C11: calculated and measured

zinc-blende GaAs (F-43m)
- calculated, DFT (PBEsol): 109.4 GPa
- calculated, DFT-LDA: 116.7 GPa
- calculated, DFT (PBE): 99.32 GPa
- calculated, RPBE: 92.5 GPa
- calculated, PET-OMat-S (machine-learned potential): 95.07 GPa
- calculated, PBE0: 119 GPa
- calculated, rev-vdW-DF2: 101 GPa
- calculated, optB88-vdW: 94.4 GPa
- expt.: 121.1 GPa
- expt.: 118 GPa (cubic, single crystal, 298 K)

CeSn3 (Pm-3m)
- calculated, r2SCAN meta-GGA: 102.2 GPa
- calculated, DFT (PBEsol): 105 GPa
- calculated, vdW-DF-cx: 101 GPa
- calculated, vdW-DF3-opt2: 93.1 GPa
- calculated, DFT (PBE): 88.5 GPa
- calculated, DFT-LDA: 114 GPa
- calculated, optB88-vdW: 85.2 GPa
- calculated, rVV10: 79.3 GPa
- expt.: 81 GPa

Ag2(NH3)4SO4 (P-421c)
- calculated, r2SCAN+rVV10 and r2SCAN: 40.7 GPa
- calculated, r2SCAN+rVV10: 40.8 GPa
- expt.: 34.09 GPa (single crystal, 293 K)

D023 ZrAl3 (I4/mmm)
- calculated, EAM (force field): 69.61 GPa
- calculated, DFT (PBE): 209.3 GPa
- calculated, r2SCAN meta-GGA: 223 GPa
- calculated, PET-OMat-S (machine-learned potential): 191.6 GPa
- expt.: 208.8 GPa (295 K)